First-principles data

## MgHgS2 (space group R3m)
PBEsol+D3(BJ) results
mean atomic volume: 23.8 Å³/atom

## AlInS3 (space group #155)
r2SCAN+D3(BJ) results
mean atomic volume: 19.4 Å³/atom

## Ba4Zn2BiSb3 (space group Cm)
DFT (PBE) results
mean atomic volume: 37.3 Å³/atom

## BaS2 (space group C2/c)
DFT-LDA results
mean atomic volume: 27.6 Å³/atom
experiment: volume 29.04 Å³/atom (diffraction)

## Cd2MgTe3 (space group #8)
r2SCAN meta-GGA results
mean atomic volume: 34.7 Å³/atom

## ordered Sr0.625Ca0.375 (space group #139)
DFT (PBE) results
mean atomic volume: 49.9 Å³/atom

## hexagonal MnCoGe (space group P63/mmc)
SevenNet-0 (machine-learned potential) results
mean atomic volume: 12.4 Å³/atom

## AlGa2P2As (space group Imm2)
GFN1-xTB (tight binding) results
mean atomic volume: 22.3 Å³/atom

## AlGaB10N10As2 (space group P1)
GFN1-xTB (tight binding) results
mean atomic volume: 12.4 Å³/atom

## TiVGeSi3 (space group C222)
DFT (PBEsol) results
mean atomic volume: 13.5 Å³/atom

## Al3Co2Rh (space group #164)
DFT (PBE) results
mean atomic volume: 12.3 Å³/atom

## Mo3Ta (space group #225)
DFT (PBE) results
mean atomic volume: 16.3 Å³/atom

## NaCdSb (space group Pnma)
DFT (PBEsol) results
mean atomic volume: 26.3 Å³/atom

## ordered TiTa0.5Nb0.5C2 (space group #8)
PET-OMAD-S (machine-learned potential) results
mean atomic volume: 10.4 Å³/atom

## LiCoOSe (space group R3m)
DFT (PBEsol) results
mean atomic volume: 12.3 Å³/atom

## ordered Na0.5Li0.5TaO3 (space group #146)
DFT (PBE) results
mean atomic volume: 11.7 Å³/atom

## B2 ruthenium aluminide (space group #221)
PET-OMAD-S (machine-learned potential) results
mean atomic volume: 13.2 Å³/atom
experiment: volume 13.39 Å³/atom (diffraction)

## O8SiTi3 (space group #115)
DFT (PBEsol) results
mean atomic volume: 22.3 Å³/atom

## Co2Mn (space group #164)
DFT-LDA results
mean atomic volume: 9.8 Å³/atom

## BaSb2O6 (space group P-31m)
r2SCAN meta-GGA results
mean atomic volume: 15.8 Å³/atom
experiment: volume 15.59 Å³/atom (294 K, diffraction)

## ordered Cs2Hf0.5Zr0.5I6 (space group #166)
PET-OMat-S+D3(BJ) (machine-learned potential) results
mean atomic volume: 43.5 Å³/atom

## ordered In0.4Ga0.6P0.4Sb0.6 (space group #44)
DFT (PBEsol) results
mean atomic volume: 27.0 Å³/atom

## Hg2S2TeZn (space group #44)
r2SCAN+D3(BJ)-ATM results
mean atomic volume: 26.3 Å³/atom

## α-magnesium bismuthide (space group #164)
DFT (PBE) results
mean atomic volume: 29.1 Å³/atom